Calculated properties

According to MACE-MPA-0 (machine-learned potential), a neutral S vacancy (site 1 of 7) in NbW3S7Te [P3m1] (36-atom cell, from the pure elements) (remark: doubtful: it includes the strain energy of another functional's geometry) has a formation enthalpy of 2.96 eV. At the optB86b-vdW level, Ba2IrO4 [I4/mmm] shows an electronic DOS in a window of about ±0.4 eV centered on the Fermi energy of 0.489 states/eV per atom. Experiment gives undoped ZnMoO4 (wolframite, P2/c) a band gap of 3.22 eV. At the GGA-PBEsol level, a Ge_O center (2-fold site) in β-ZnMoO4 (12.5% Ge) (remark: doubtful: the moment doesn't fit the electron count, so bands are partly filled on this k-mesh) shows a computed widest DOS gap near the Fermi level E_F of 0.545 eV and a computed occupied-unoccupied gap of 0.000 eV. According to GGA-PBEsol, Ge substituting for Al (site 2 of 4) in In3GaAl4P8 [P3m1] (1 in 12) has a computed occupied-unoccupied gap of 0.000 eV. According to r²SCAN, a Nb_Cr center in CrO2F2 [P21/c] (1 in 8) has a M_tot per cell of 1 Bohr magnetons and a maximum site-projected spin moment of 0.550 Bohr magnetons. At the SevenNet-0 (machine-learned potential) level, LaYMg4Cd2 [P4/mmm] shows a Debye characteristic temperature from elastic data of 174.9 K. At the LAK level, a neutral V_S center (next to 3 Cd and 1 Mg) in Mg2Cd3HgS6 [Cm] (36-atom cell, from the pure elements) (remark: doubtful: it includes the strain energy of another functional's geometry) shows a formation enthalpy of 2.85 eV. At the r²SCAN+D3(BJ)-ATM level, Ag2Zn8Ga (100) [C2/m] (6.7 Å film) shows an electron work function of 4.41 eV. According to GGA-PBEsol, a S_N center (next to 1 Al and 3 Ga) in ordered Ga0.5Al0.5N [R3m] (1 in 16) has a substitutional energy of 2.76 eV. According to HSE, the (010) surface of Nb2IrPdSi2 [Pmc21] (22.0 Å film) has a computed E_g of 0.00 eV. According to HSE, Co2AgCu [R3m] (remark: doubtful: it includes the strain energy of another functional's geometry) has an E_form of 0.15 eV/atom. According to r²SCAN, CaCu2S2 (11-20) [P-3m1] (11.5 Å film) has an ionization energy of 4.00 eV. According to r²SCAN, a neutral V_Ga center (site 2 of 5) in Ga5AlN5As [P3m1] (48-atom cell) (remark: doubtful) has a M_tot per cell of 0.124 Bohr magnetons and a maximum site-projected spin moment of 0.014 Bohr magnetons. According to GGA-PBEsol, a neutral V_Sn center in La3Y2Sn3 [P63/mcm] (32-atom cell) has an electronic DOS in a window of about ±0.4 eV centered on the Fermi energy of 1.128 states/eV per atom. At the GGA-PBEsol level, a neutral F_i center in SrMoF6 [P312] (24-atom cell) shows a maximum site-projected spin moment of 1.052 Bohr magnetons. According to LDA, an ultrathin sheet of PdF4 has an electron work function of 9.46 eV. At the r²SCAN+D4 level, a neutral Ag-on-Ca antisite in CaAg2 [Imma] (24-atom cell, Ag-rich) shows a formation enthalpy of 0.91 eV. According to MS-PBEl, a neutral Y_Cu center in Mg11YCu [C2/m] (52-atom cell) has an electronic DOS in a window of about ±0.4 eV centered on the Fermi energy of 0.469 states/eV per atom. At the GGA-PBEsol level, a Sn_S center in PtS [P42/mmc] (1 in 16) (remark: doubtful: the moment doesn't fit the electron count, so bands are partly filled on this k-mesh) shows a computed occupied-unoccupied gap of 0.000 eV. According to HSE, a Ge_P center (next to 1 Ga and 3 In) in InGa2P3 [Pmn21] (1 in 12) has a computed widest DOS gap near the Fermi level E_F of 1.026 eV and a computed occupied-unoccupied gap of 0.000 eV. According to HSE, PbSe (11-20) [P63/mmc] (8.4 Å film) (remark: doubtful: it includes the strain energy of another functional's geometry) has a surface energy per unit area of 0.26 J/m^2. According to r²SCAN, Ag5Sn (010) [Cmmm] (18.1 Å film) has a mean NN distance of 2.903 angstrom, a film thickness measured between the outermost atomic centers of 16.13 angstrom and a minimum distance between any two atoms of 2.875 angstrom. At the SevenNet-0 (machine-learned potential) level, a neutral In_i center in Ca5InGa2 [Fmmm] (32-atom cell, from the pure elements) shows a formation enthalpy of 0.29 eV. At the AM05 level, Rh substituting for Ta in LaTaO4 [Cmc21] (25% Rh) shows a computed occupied-unoccupied gap of 0.317 eV. At the HISS level, FeCoPt4Ni4 [P4mm] shows an electronic DOS in a window of about ±0.2 eV centered on the Fermi energy of 0.333 states/eV per atom, an electron spin polarization in an energy window around E_F of -39.00 % and a maximum site-projected spin moment of 3.443 Bohr magnetons. Experimentally, GaTe0.5Se0.5 (alloy, monoclinic, C2/m) has a band gap of 1.8 eV (nanostructure, photoluminescence). At the PBE0@PBE level, a sheet of Ga2TeSe [P3m1] (1 layer) shows a computed smallest direct gap of 2.714 eV. At the GGA-PBEsol level, BaSr8As6 [R-3] shows a B_0 of 34 GPa. According to PET-OMat-S (machine-learned potential), a K_La center in Ba2LaTaO6 [R-3] (1 in 4) has a substitutional energy of 8.10 eV. At the GGA-PBEsol level, ordered W0.75Mo0.25 [I4/mmm] shows an electronic DOS in a window of about ±0.4 eV centered on the Fermi energy of 0.530 states/eV per atom. At the AM05 level, V7Ge (100) [I4/mmm] (10.5 Å film) (remark: doubtful: it includes the strain energy of another functional's geometry) shows a surface energy per unit area of 2.69 J/m^2. At the r²SCAN level, a Pt_Au center (next to 10 Ag and 2 Au) in Au3Ag7 [P-1] (1 in 9) (remark: doubtful) shows an electronic DOS in a window of about ±0.4 eV centered on the Fermi energy of 0.235 states/eV per atom. According to EAM (force field), Ta4Mo3 [R-3m] has a lowest Γ-point phonon frequency excluding acoustic modes (imaginary reported as negative) of 99.81 cm⁻¹.